First-principles data

Calculations on intermetallic SrMg$_8$Ga$_4$ in I4/mmm with r2SCAN meta-GGA yield a cell volume per atom of 21 A^3/atom.

Calculations on MnNi6As in P4/mmm with r2SCAN meta-GGA yield a cell volume per atom of 11 A^3/atom.

Calculations on PbIBr$_2$ in C2/m with optB86b-vdW yield a cell volume per atom of 40 A^3/atom.

With r²SCANh, we obtain for Zn12HfGe5O24 in P1 a cell volume per atom of 13 A^3/atom.

With r²SCANh, we obtain for magnesium cadmium sulfide (Mg$_2$CdS$_3$) in Fdd2 a cell volume per atom of 23 A^3/atom.

Calculations on Li$_2$FeSiO$_4$ (lithium iron orthosilicate) in Pmn2$_1$ with HSE06 hybrid DFT yield a cell volume per atom of 10 A^3/atom. Experiment gives it a volume of 10.44 Å³/atom (diffraction).

With r2SCAN meta-GGA, we obtain for manganese niobium sulfide (Mn$_2$NbS$_6$) in C2/m a cell volume per atom of 20 A^3/atom.

With HSE06 hybrid DFT, we obtain for barium neodymium vanadium oxide (Ba$_2$NdV$_3$O$_{11}$) in P2$_1$/c a cell volume per atom of 16 A^3/atom.

With r2SCAN meta-GGA, we obtain for nickel germanide (NiGe$_{64}$) in R$\bar{3}$m a cell volume per atom of 23 A^3/atom.

With r²SCAN+rVV10, we obtain for TiSn2O4 in P42/mbc a cell volume per atom of 15 A^3/atom.

With HSE06 hybrid DFT, we obtain for Ba3Nb2O7 in I4/mmm a cell volume per atom of 15 A^3/atom.

With r²SCAN+U, we obtain for nickel tin tungsten oxide (Ni$_{16}$Sn$_{15}$WO$_{48}$) in R3 a cell volume per atom of 11 A^3/atom.

With r2SCAN meta-GGA, we obtain for cadmium ruthenium oxide (Cd$_2$Ru$_3$O$_8$) in C2/m a cell volume per atom of 12 A^3/atom.

With r²SCAN+rVV10, we obtain for intermetallic Au$_3$InBi$_2$ in R$\bar{3}$m a cell volume per atom of 22 A^3/atom.

With HSE06 hybrid DFT, we obtain for sodium gallium telluride (NaGaTe2) in I4/mcm a cell volume per atom of 29 A^3/atom.

With r²SCAN+rVV10, we obtain for LiBa8Ag7Te8F8 in I-4m2 a cell volume per atom of 25 A^3/atom.

With r2SCAN meta-GGA, we obtain for intermetallic GdHfRh$_2$ in P4/mmm a cell volume per atom of 19 A^3/atom.

With DFT (PBEsol), we obtain for In$_4$SbAs$_3$ in P$\bar{4}$3m a cell volume per atom of 30 A^3/atom.

With r²SCAN+rVV10, we obtain for BaZnSbF in P4/nmm a cell volume per atom of 24 A^3/atom. In experiments on BaZnSbF (P4/nmm), the volume is 24.08 Å³/atom (293 K, diffraction).

Calculations on Sr$_6$P$_3$N in P2$_1$/c with r2SCAN meta-GGA yield a cell volume per atom of 29 A^3/atom.

With vdW-DF3-opt2, we obtain for Cs$_2$HgGeTe$_4$ in I$\bar{4}$2m a cell volume per atom of 38 A^3/atom.

With r2SCAN meta-GGA, we obtain for neodymium erbium oxide (Nd3ErO6) in R-3 a cell volume per atom of 16 A^3/atom.

With r2SCAN meta-GGA, we obtain for niobium vanadium nickel phosphide (NbV$_4$Ni$_4$P$_4$) in I4/m a cell volume per atom of 12 A^3/atom.

Calculations on barium hafnium titanium oxide (Ba$_8$HfTi$_7$O$_{24}$) in I4mm with HSE06 hybrid DFT yield a cell volume per atom of 13 A^3/atom.

Calculations on Cs$_2$S$_3$ (dicesium trisulfide) in Cmc2$_1$ with HSE06 hybrid DFT yield a cell volume per atom of 36 A^3/atom. Experiment gives it a volume of 34.21 Å³/atom (diffraction).

Calculations on KBi(CO$_3$)$_2$ in C2/c with HSE06 hybrid DFT yield a cell volume per atom of 14 A^3/atom.

With r²SCAN+rVV10, we obtain for intermetallic Ac$_3$In$_{11}$ in Immm a cell volume per atom of 28 A^3/atom.

With r²SCAN+rVV10, we obtain for Tb$_4$P$_3$S in I4/mmm a cell volume per atom of 22 A^3/atom.

Calculations on zinc scandium sulfide (ZnSc$_2$S$_4$) in Fd$\bar{3}$m with r2SCAN meta-GGA yield a cell volume per atom of 21 A^3/atom.

Calculations on Hg8Se7S in F-43m with r2SCAN meta-GGA yield a cell volume per atom of 29 A^3/atom.

Calculations on intermetallic Nd$_4$Mg$_3$Os$_2$ in P2/m with r2SCAN meta-GGA yield a cell volume per atom of 27 A^3/atom.

Calculations on lithium nickel nitride (LiNiN) in Pmc2$_1$ with r2SCAN meta-GGA yield a cell volume per atom of 13 A^3/atom.